orthorhombic ZrRuN [Pmn21] | GGA-PBE | density of states N(E) averaged over approximately E_F ± 0.2 eV 0.572 states/eV per atom
tetragonal CuSnO2 [P4mm], on the lattice of CdSnO2 | DFT-LDA | density of states N(E) averaged over approximately E_F ± 0.2 eV 0.435 states/eV per atom | avg. Fermi velocity v_F 3.174 10⁵ m/s
hexagonal AgAl [P-6m2], +2.4% biaxial strain in the (0001) plane | LDA+SOC | density of states N(E) averaged over approximately E_F ± 0.2 eV 0.264 states/eV per atom | avg. Fermi velocity v_F 9.681 10⁵ m/s
trigonal GaB2N2P [P3m1] | r2SCAN+D4 | density of states N(E) averaged over approximately E_F ± 0.2 eV 0.124 states/eV per atom
AuCu3-type YIn3 | GGA-PBEsol | density of states N(E) averaged over approximately E_F ± 0.2 eV 0.477 states/eV per atom
InBi [F-43m] | DFT-LDA (remark: doubtful) | density of states N(E) averaged over approximately E_F ± 0.2 eV 0.081 states/eV per atom
Fe2MnPt3Ni2 [Cmmm] | r²SCAN | density of states N(E) averaged over approximately E_F ± 0.2 eV 0.617 states/eV per atom | spin polarization near E_F -54.25 % | max. atomic spin moment m_s 3.746 Bohr magnetons
tetragonal LaRhGe3 [I4mm] | MS2 | density of states N(E) averaged over approximately E_F ± 0.2 eV 0.329 states/eV per atom
rhombohedral Ta2Nb2MoC5 [R-3m], +2% biaxial strain in the (0001) plane | r²SCAN | density of states N(E) averaged over approximately E_F ± 0.2 eV 0.415 states/eV per atom
Zr2Rh [I4/mcm], -2.25% biaxial strain in the (001) plane | GGA-PBEsol | density of states N(E) averaged over approximately E_F ± 0.2 eV 1.256 states/eV per atom | elastic strain energy 14.82 meV atom⁻¹ | mean in-plane stress σ_∥ (positive = tensile) -5.844 GPa
orthorhombic CoNiGeSi [Pmn21], -2.25% uniaxial strain along [100] | GGA-PBE | density of states N(E) averaged over approximately E_F ± 0.2 eV 0.389 states/eV per atom
monoclinic TaWMo2 [P2/m], -2% biaxial strain in the (001) plane | GGA-PBE | density of states N(E) averaged over approximately E_F ± 0.2 eV 0.432 states/eV per atom | avg. Fermi velocity v_F 7.318 10⁵ m/s | elastic strain energy 18.41 meV atom⁻¹ | mean in-plane stress σ_∥ (positive = tensile) -8.812 GPa
yuanjiangite (AuSn), +4.5% shear strain between [0001] and [11-20] | WC | density of states N(E) averaged over approximately E_F ± 0.2 eV 0.329 states/eV per atom | avg. Fermi velocity v_F 11.16 10⁵ m/s
InB2As3 [Fmm2] | r2SCAN+rVV10 | density of states N(E) averaged over approximately E_F ± 0.2 eV 0.072 states/eV per atom
cubic SiSn [Pm-3m] | r²SCAN | density of states N(E) averaged over approximately E_F ± 0.2 eV 0.515 states/eV per atom | avg. Fermi velocity v_F 14.71 10⁵ m/s | relative energy E_rel (reference: Amm2 structure) 221.5 meV atom⁻¹
trigonal InGaNAs [P3m1], +1.2% uniaxial strain along [0001] | GGA-PBEsol | density of states N(E) averaged over approximately E_F ± 0.2 eV 0.115 states/eV per atom | elastic strain energy 1.203 meV atom⁻¹ | applied uniaxial stress (σ > 0 for tension) 1.834 GPa
GeSiCSn [R3m], -1% biaxial strain in the (0001) plane | PBE+D3(BJ) | density of states N(E) averaged over approximately E_F ± 0.2 eV 0.051 states/eV per atom
cubic IrCoAgAl [F-43m] | RPBE | density of states N(E) averaged over approximately E_F ± 0.2 eV 1.167 states/eV per atom | avg. Fermi velocity v_F 2.548 10⁵ m/s | spin polarization near E_F -69.98 % | max. atomic spin moment m_s 1.449 Bohr magnetons
cubic nickel (Ni) [Fm-3m] | revPBE | density of states N(E) averaged over approximately E_F ± 0.2 eV 1.583 states/eV per atom | avg. Fermi velocity v_F 2.942 10⁵ m/s | spin polarization near E_F -78.60 % | max. atomic spin moment m_s 0.653 Bohr magnetons; vs lab value: ordered moment 0.62 μB (for Ni, neutron scattering)
tetragonal TiYAl2O6 [P4/mmm] | optB88-vdW | density of states N(E) averaged over approximately E_F ± 0.2 eV 0.234 states/eV per atom | spin polarization near E_F 99.80 % | max. atomic spin moment m_s 1.014 Bohr magnetons
hexagonal Ru6Ge2Si [P-6], -0.5% biaxial strain in the (0001) plane | r²SCAN | density of states N(E) averaged over approximately E_F ± 0.2 eV 0.714 states/eV per atom
Au2PdAg [F-43m], on the lattice of Au2NiAg | optB88-vdW | density of states N(E) averaged over approximately E_F ± 0.2 eV 0.278 states/eV per atom | avg. Fermi velocity v_F 9.749 10⁵ m/s
orthorhombic Ru7Ni3 [Amm2], +1.6% biaxial strain in the (100) plane, other dimensions held | GGA-PBE | density of states N(E) averaged over approximately E_F ± 0.2 eV 1.242 states/eV per atom | elastic strain energy 12.32 meV atom⁻¹ | mean in-plane stress σ_∥ (positive = tensile) 9.361 GPa
hexagonal HfZrN2 [P-6m2], +1.6% uniaxial strain along [1-100] | r²SCAN | density of states N(E) averaged over approximately E_F ± 0.2 eV 0.243 states/eV per atom